| compound | space group | theory | remark | formation energy from the elements [eV/atom] | observed |
|---|---|---|---|---|---|
| SrAgIn2Ge | I4mm | DFT-PBEsol | - | -0.38 | - |
| MgZnI3Br | P1 | r²SCAN+D3(BJ) | - | -1.23 | - |
| magnesium zinc selenide Mg3ZnSe4 | I-42m | WC | doubtful: it includes the strain energy of another functional's geometry | -1.08 | - |
| copper zinc tin selenide Cu2ZnSnSe4 | I-42m | DFT-HSE06 | doubtful: it includes the strain energy of another functional's geometry | -0.52 | Cu2ZnSnSe4 (I-4): formation enthalpy -392 kJ/mol (calorimetry of direct synthesis from the elements) |
| ZnAlPSe | R3m | TPSS | doubtful: it includes the strain energy of another functional's geometry | -0.65 | - |
| Zr2CN | Pmma | DFT-r2SCAN | - | -1.38 | - |
| intermetallic Rb2Pt | Fm-3m | MACE-MPA-0+D3(BJ) (machine-learned potential) | - | 0.16 | - |
| intermetallic ZrAlGa2 | P4/mmm | DFT-PBEsol | - | -0.50 | - |